DFT results

Q: What does rev-vdW-DF2 give for C2 In2 Sr3 Zr3 in #115?
A: The formation energy is -0.09 eV/atom.

Task: estimate the PBE result for Pt1 Ti1 in #221 (cell parameters taken from NiTi).
Answer: density of states within about 0.2 eV of the Fermi level 1.272 states/eV per atom and mean Fermi velocity 4.425 10⁵ m/s

Q: What does PET-OMat-S (machine-learned potential) give for O3 Ru2 in #167?
A: The bulk modulus is 218 GPa.

Q: What does r²SCAN give for Hf1 Nb1 O8 Ta1 Zr1 in #35 (remark: doubtful)?
A: The density of states within about 0.4 eV of the Fermi level is 0.492 states/eV per atom.

Task: estimate the PBE result for La2Ni5Si4 in Fmmm.
Answer: formation energy -0.67 eV/atom

Task: estimate the GLLB-SC result for Hf1 O8 Ti1 Zr2 in #8 (at 12 gigapascals).
Answer: calculated smallest direct gap 5.499 eV

Q: What does PBE give for MgZn4S3Se2 in R3m (+2.4% uniaxial strain along [1-100])?
A: The calculated smallest direct gap is 1.348 eV.

Task: estimate the r²SCAN result for C2 Mo1 Si1 in #156 ((10-10) plane strained biaxially by +2%).
Answer: lattice constant c 5.654 Å, density 5.151 g/cm³, mean distance to the nearest neighbour 1.943 Å, shortest distance from Si to its first shell of neighbours 1.881 Å, longest distance from Si to its first shell of neighbours 1.975 Å and strain normal to the (10-10) plane -1.292 %

Task: estimate the TPSS result for In8GeSiO16 in P-1.
Answer: calculated smallest direct gap 1.327 eV

Task: estimate the PBE result for O5 V2 in #139.
Answer: volume 15.5 Å³/atom
As measured, O5 V2 (Pmmn) has a volume of 12.91 Å³/atom (diffraction).

Task: estimate the PBEsol result for K1 O6 Ti2 Y1 in #38.
Answer: volume 11.6 Å³/atom

Task: estimate the PBE result for Bi2 Pb1 Sn1 in #156 (cell parameters taken from PbGeBi2).
Answer: calculated band gap 0.00 eV

Q: What does r2SCAN+rVV10 give for Al1 In1 N2 in #187?
A: The calculated smallest direct gap is 1.746 eV.
Experimentally, Al0.5In0.5N (alloy, wurtzite, P63mc) has an optical gap of 2.56 eV (film, sputtered on sapphire, degenerate n-type 10^20-10^21 cm-3, Burstein-Moss shifted).

Task: estimate the MACE-MPA-0 (machine-learned potential) result for Hf1 O8 Ti3 in #115 (under +2.25% shear between [110] and [001]) (remark: doubtful: the cells may differ in a second way, such as a distortion that only some of them made, so their differences needn't come from the stated change).
Answer: energy relative to the unstrained cell 0.699 meV/atom

Task: estimate the PBE+D3(BJ) result for Mg2Br3I in P3m1.
Answer: volume 28.1 Å³/atom

Task: estimate the TPSS result for Co1 Rh1 in #63 (remark: not the ground state).
Answer: net magnetic moment 1.33 μB/atom

Task: estimate the r²SCAN result for In1 Lu1 O7 Si2 in #5.
Answer: formation energy -2.99 eV/atom

Q: What does r²SCAN give for H2MnFeO4 in Pmc21 (-0.5% uniaxial strain along [010])?
A: The lattice constant a is 3.053 Å, the lattice constant b is 4.514 Å, the lattice constant c is 9.764 Å, the density is 4.364 g/cm³, the mean distance to the nearest neighbour is 1.394 Å and the shortest distance from H to its first shell of neighbours is 0.991 Å.

Task: estimate the PBE result for Sn in #74 ((001) plane strained biaxially by -4.5%).
Answer: density of states within about 0.2 eV of the Fermi level 0.448 states/eV per atom, mean Fermi velocity 12.52 10⁵ m/s and mean in-plane stress, positive in tension -5.109 GPa

Q: What does PBEsol give for Ba2 O6 Pd1 W1 in #225?
A: The bulk modulus is 150 GPa.

Q: What does PBEsol give for Al1 Ga1 P2 in #26?
A: The mean electron effective mass is 0.31 m_e.

Task: estimate the PBEsol result for Mg1 Na2 Se2 in #72.
Answer: elastic Debye temperature 211.7 K

Q: What does SevenNet-0 (machine-learned potential) give for Nb2CGa MAX phase?
A: The formation energy is -0.55 eV/atom.

Task: estimate the PET-OMat-S (machine-learned potential) result for TaNbO5 in Pmn21 (-1.5% biaxial strain in the (001) plane).
Answer: volume 14.2 Å³/atom

Task: estimate the WC result for Mg1 O5 Ti2 in #36 (remark: doubtful: it includes the strain energy of another functional's geometry).
Answer: energy relative to the Cmcm structure 22.58 meV/atom

Q: What does rSCAN give for PdIn2 in R3m?
A: The calculated band gap is 0.00 eV.

Q: What does PBE give for C54 TiSi2 in #70?
A: The lattice constant a is 4.806 Å, the lattice constant b is 8.267 Å, the lattice constant c is 8.557 Å, the density is 4.065 g/cm³, the mean distance to the nearest neighbour is 2.541 Å and the shortest distance from Ti to its first shell of neighbours is 2.556 Å.
Experiment gives it a = 4.8, b = 8.27, c = 8.55 Å (quoted from Rosenkranz and Frommeyer, on the paper's own axes) and a density of 4.08 g/cm³ (X-ray density, X-ray diffraction).

Task: estimate the LDA result for Ge5 Si1 in #164 ((0001) plane strained biaxially by -3%).
Answer: volume 21.0 Å³/atom

Task: estimate the HSE06@PBE result for Cd1 Ga2 S4 in #227.
Answer: calculated band gap 2.34 eV
In the lab, Cd1 Ga2 S4 (I-4) shows a band gap of 3.58 eV (reflection spectra).

Q: What does HSE06@PBE give for BaSr2Sn3O9 in P4/mmm (+1.6% uniaxial strain along [110])?
A: The calculated band gap is 2.75 eV.

Task: estimate the PBE result for Ba2 Mn2 O1 Sb2 in #194 (-1.5% strain applied along the [0001] axis) (remark: doubtful).
Answer: density of states within about 0.4 eV of the Fermi level 0.350 states/eV per atom

Q: What does PBEsol give for Cr1 Sb2 W1 in #164?
A: The density of states at the Fermi level is 0.710 states/eV per atom, the mean Fermi velocity is 2.594 10⁵ m/s, the spin polarisation near the Fermi level is 58.92 % and the largest spin moment on one atom is 2.976 μB.